[v2-sregTM] Ni₅Co₂Sn in I4/mmm: net magnetization = 0.7 Bohr magnetons per atom
[r2SCAN] CdHg₃ZnSe₅ in Imm2: theoretical electronic band gap = 0.0 eV
[r²SCAN+D3(BJ)] C₇H₉NO₆S in P1̄, at 0.5 GPa (remark: without LO-TO splitting): highest-frequency Γ mode without LO–TO splitting = 3238 cm^-1
[rev-vdW-DF2] As₂S₅ in C2/m: mean radius of the first coordination shell around the sulfur site = 2.378 Å
[PET-MAD-S 1.6 (machine-learned potential)] Ta₂IrAl₃ in P6₃/mmc (remark: without LO-TO splitting): highest-frequency Γ mode without LO–TO splitting = 532 cm^-1
[PET-OMat-S (machine-learned potential)] MgZrPdZn in F4̄3m: compression modulus = 103 GPa
[HSE06] Sr₃Ni₂O₅ in Immm: maximum local spin moment = 0.001 Bohr magnetons
[DD-RSH-CAM] SrPtCl₆ in R3̄m: theoretical direct band gap = 3.778 eV
[r²SCAN+D3(BJ)] Sn2TeSe6 in P-31m: m_e* = 0.42 m_0
[SevenNet-l3i5 (machine-learned potential)] Zr₄O₂SbS in P6̄m2 (remark: doubtful: it relaxed to a cell whose proportions differ from the given one's by over 8%): softest optical mode frequency at q = 0 (negative if unstable) = 63.50 cm^-1
[GW (G0W0@r²SCAN)] C₆H₉FO₄ in P2₁2₁2₁, at 2 GPa: theoretical electronic band gap = 7.8 eV
[r2SCAN] Ca₂GeO₄ in Ama2: ΔE_f = -2.7 eV atom⁻¹
[HSE06] Mg₄CdS₄Te in I4/m (remark: doubtful: it includes the strain energy of another functional's geometry): ΔE_f = -1.2 eV atom⁻¹
[r²SCAN+D3(BJ)] C₈H₆O₄S₂W in P1̄, at 1 GPa (remark: doubtful: the cell isn't fully relaxed): mean atomic volume = 12 Å³ per atom [measured: C8H6O4S2W (P-1) at ambient pressure: volume = 13.60 Å³/atom (100 K, diffraction)]
[HSE06+D3] PNO₂F₆ in C2/m, -1% biaxial strain in the (001) plane: mean atomic volume = 12 Å³ per atom
[PBEsol+D3(BJ)] Be₃ZnTe₃S in Imm2, Cm order with 42% unlike pairs (remark: doubtful: it includes the strain energy of another functional's geometry): relative energy vs. R3m ordering = 7.065 meV atom⁻¹
[r2SCAN] Ta₂O₅ in C2/m, +1.2% uniaxial strain along [100]: longest Ta–neighbour distance in the first coordination sphere = 2.088 Å, average Poisson strain = 0.025 %
[rVV10] PbH3BrClF in Pnma: harmonic average of the effective mass of holes over crystal directions = 2.553 m_0
[HSE06] SrCa₂Te₃ in P3̄m1: theoretical electronic band gap = 2.4 eV
[PET-OMat-S (machine-learned potential)] Co₃GaAl₂In in C2/m, -4.5% biaxial strain in the (001) plane: mean atomic volume = 13 Å³ per atom
[r2SCAN] Zr3Co2Ga3 in P-62m: density = 7.496 g cm⁻³, average nearest-neighbor distance = 2.645 Å, a = 6.827 Å, lattice parameter c = 3.297 Å, average Zr-site bond length (12 nearest neighbors) = 2.899 Å
[r2SCAN] In₅GaP₆ in C2/m: density of electronic states g(E) within roughly 0.4 eV on either side of the Fermi level = 0.313 states/eV per atom
[MGGAC] Zn₄NiAuGa₂ in P4/mmm, on the lattice of Zn4NiCuGa2: density of electronic states g(E) within roughly 0.2 eV on either side of the Fermi level = 0.328 states/eV per atom
[r2SCAN] γ-Ti₃O₅ in C2/c: a = 10.10 Å, lattice constant b = 5.041 Å, lattice parameter c = 7.212 Å, density = 4.368 g cm⁻³, average nearest-neighbor distance = 1.946 Å, cell angle beta (conventional cell) = 112.2 deg [measured: a = 10.115, b = 5.074, c = 7.182 Å (on the paper's own axes), density = 4.35 g/cm³ (γ, monoclinic, X-ray density)]